At the r2SCAN level, hexagonal Ni2 Si3 (P63/mmc) shows a net magnetization of 0.00 μB/atom.
According to r2SCAN+rVV10, rhombohedral P2 Rb4 Zn1 (R-3m) has an elastic shear modulus of 7 GPa and an E-modulus of 20 GPa.
At the HSE06 level, rhombohedral Ni1 O3 Pt1 (R3c) (temperature: 300) shows a relative weight of the four-phonon channel in the scattering of phonons that carry heat, from HSE06-based Boltzmann transport at 300 K of 2.4 % and a MFP below which phonons contribute 50% of κ_lat at 300 K (HSE06, BTE) of 232.7 nm.
According to full matrix elements in PBEsol, on HSE06's bands, Al1 Sb1 (carriers: electrons) has a full-matrix-element electron mobility of 360 cm²/Vs.
At the r2SCAN+rVV10 level, monoclinic In8 Si2 Sn1 Te19 Tl4 (C2) shows an atomic volume of 35.4 Å³ per atom.
According to strained cells' stresses (r2SCAN+rVV10), tetragonal Au1 Cd2 Ga1 Te4 (I-4) (temperature: 600, bands: hse06, carriers: holes, doping: 19) has a longitudinal modulus M passed to AMSET of 70 GPa.
According to vdW-DF-cx, monoclinic B1 C2 Li3 (C2/m) has a density of 1.60 g/cm3, an energy relative to competing phases of 39 meV atom⁻¹ and a total DOS at the Fermi energy of 0.17 per eV per atom.
According to r2SCAN, Rb2CdGeTe4 (I-42m) (temperature: 300) has a lattice contribution to the thermal conductivity at 300 K, maximized over direction (Boltzmann equation, r2SCAN functional) of 1.25 W/(m·K), an isotopically pure average lattice thermal conductivity at 300 K (r2SCAN, BTE) of 0.77 W/(m·K), a four-phonon scattering rate of heat-carrying phonons normalized to their total rate at 300 K (Boltzmann equation, r2SCAN functional) of 12.4 %, a phonon MFP at 50% of cumulative κ_L at 300 K from the Boltzmann transport equation with r2SCAN of 11.8 nm, a r2SCAN phonon thermal conductivity in the a direction at 300 K from Boltzmann transport theory of 0.52 W/(m·K) and a κ_L along b at 300 K (r2SCAN, phonon BTE) of 0.52 W/(m·K).
According to r2SCAN, monoclinic Br4 Cs1 Sc1 (P21/c) has a Debye velocity v_D of 1.28 km/s, a maximum speed of sound in any direction of 2.62 km/s, a speed of the slowest acoustic mode in its slowest direction of 0.94 km/s, a polycrystalline specific acoustic impedance ρv_L of 7.5 MRayl and a minimum lattice thermal conductivity at 300 K (Cahill model) of 0.22 W/(m·K).
At the r2SCAN level, FePt2Zn (P4/mmm) shows a density of 15.12 g/cm3, an atomization energy per atom of 4.86 eV atom⁻¹ and a total DOS at the Fermi energy of 0.392 per eV per atom.
According to r2SCAN, trigonal Hf1 N2 Zn1 (10-12) (P3m1) has a surface energy γ of 1.52 J m⁻².
According to r2SCAN with independent particles and HSE06's gap, at long wavelengths, orthorhombic Ga6 S4 Se4 Te1 (Pmmn) has a Δn(ω→0) in the IPA of 0.136 and a static refractive index in the independent-particle approximation of 2.48.
At the r2SCAN level, Ag6Al7O12 (C2/m) shows an atomic volume of 11.0 Å³ per atom.
At the r2SCAN+rVV10 level, cubic Ca1 Li1 Pt1 Sb1 (F-43m) shows a theoretical band gap of 0.00 eV.
At the r2SCAN level, tetragonal As2 Br1 K2 Zn2 (107) (I4/mmm) shows a WF of 4.36 eV.
At the r2SCAN+rVV10, quasi-harmonic to first order level, Cd1 Te1 shows an average linear CTE at 300 K (r2SCAN) of 4.4 ppm/°C, a mean α_L (r²SCAN, 300–1000 K) of 4.6 ppm/°C, a r2SCAN Grüneisen parameter γ at 300 K of 0.47 and an α_V B_T (300 K, r²SCAN) of 0.55 MPa/K. In the lab, Cd1 Te1 (F-43m) shows a linear thermal expansion coefficient of 5 10⁻⁶/K (300 K) and a Grüneisen parameter of 0.52 (high-temperature value, thermal expansion).
According to r2SCAN, Sr4HgSi (Pmc21) (remark: the magnetic order is undecided) has a net magnetization of 0.04 μB/atom.
At the r2SCAN, for one domain at 0 K level, AlN (I-43d) shows a magnitude of d_33 along [001] of 0.0 pC/N.
According to r2SCAN, orthorhombic Al1 Ni2 Pr1 Si2 (Cmmm) has a density of 6.22 g/cm3 and a total DOS at the Fermi energy of 0.296 per eV per atom.
At the r2SCAN level, rhombohedral B2 Ir2 Nb1 (R3m) shows a bulk elastic modulus of 263 GPa.
According to G0W0@r2SCAN, before the exciton, orthorhombic Al1 O4 V1 (Cmcm) has a theoretical G0W0 band gap without excitonic effects of 5.55 eV.
At the HSE06 level, orthorhombic B1 Cu1 S2 (Pna21) shows a theoretical band gap of 3.36 eV. As measured, B1 Cu1 S2 (I-42d) has a band gap of 3.61 eV (powder, UV-Vis diffuse reflectance).
At the r2SCAN+rVV10 level, orthorhombic As2 Cs3 In1 (Pbca) shows a bulk elastic modulus of 13 GPa.
According to LDA, rhombohedral La1 Sn3 (02-21) (R-3m) has a surface energy γ of 0.73 J m⁻².
According to r2SCAN, tetragonal Cs3 Cu1 I2 Te2 Zn1 (I-4m2) has a theoretical E_g^dir of 0.91 eV and a theoretical fundamental gap including spin–orbit effects of 0.75 eV.
At the r2SCAN level, tetragonal As1 Be1 (I-4m2) shows an atomic volume of 16.3 Å³ per atom.
At the r2SCAN level, orthorhombic Al1 B6 Co1 Sc1 (Pmma) shows a maximum magnetic moment on an individual atom of 0.89 Bohr magnetons, a spontaneous magnetization of 0.00 T, a magnitude of the spin polarization at the Fermi level of 0.00 % and a min(E_non-FM) − E_FM of -15 meV per magnetic atom.
According to r2SCAN, the (001) surface of KZn4As2P (P4/mmm) has a valence band maximum below the vacuum level of 1.96 eV.
At the r2SCAN level, GaS (Pnnm) shows an atomic volume of 22.8 Å³ per atom. When GaS (P63/mmc) is measured, the volume is 21.57 Å³/atom (diffraction).
At the r2SCAN level, orthorhombic C1 V2 (Pnma) shows a net magnetization of 0.00 μB/atom.
At the r2SCAN+rVV10 level, orthorhombic As1 Bi4 Mg5 Se15 Y15 (Pmm2) shows a net magnetization of 0.00 μB/atom.
According to r2SCAN+rVV10, tetragonal Cs3 Ge2 Pb2 Rb1 (I-42d) has a lattice contribution to the thermal conductivity at 300 K, maximized over direction (Boltzmann equation, r2SCAN functional) of 0.23 W/(m·K).